First-principles data

crystal, symmetry, system, theory, remark, average volume per atom [Å3/atom], measured
CsCl-type AuLi, "Pm-3m, #221", -, PBEsol, doubtful, 14.6, -
orthorhombic La2TiO5, "Pnma, #62", +0.8% uniaxial strain parallel to [100], PBEsol, -, 15.2, unstrained La2TiO5 (Pnma): volume 15.32 Å³/atom (diffraction)
B1 AlN, -, -, PBEsol, -, 8.3, AlN (P63mc): volume 10.43 Å³/atom (diffraction)
tetragonal ordered Ba0.5Ca0.5TiO3, "P4/mmm, #123", +1.5% uniaxial strain parallel to [100], rigid-ion Morse (force field), -, 12.2, -
rhombohedral ordered GeZr0.5Ti0.5O3, "R3m, #160", -2.4% uniaxial strain parallel to [0001], PBE, -, 13.5, -
tetragonal InSc4Al2N7, "I4mm, #107", -, PET-MAD-S 1.6 (machine-learned potential), -, 10.7, -
monoclinic PbSi3, "C2/m, #12", -, PBEsol, -, 24.0, -
cubic WO3, "Pm-3m, #221", -, LDA, -, 13.3, WO3 (P21/c): volume 13.24 Å³/atom (diffraction)
orthorhombic Ba2OI2, "Ibam, #72", ε_biax = -1.5% in the (001) plane, PBE, -, 36.6, -
rhombohedral ordered Sn1.5Ge1.5N4, "R3, #146", ε_biax = +1.6% in the (0001) plane, PBE, -, 13.8, -
rhombohedral K4CdP2, "R-3m, #166", -, PET-OMat-S (machine-learned potential), -, 36.8, -
hcp Ag, -, -, PBE, -, 17.9, volume 17.81 Å³/atom (diffraction)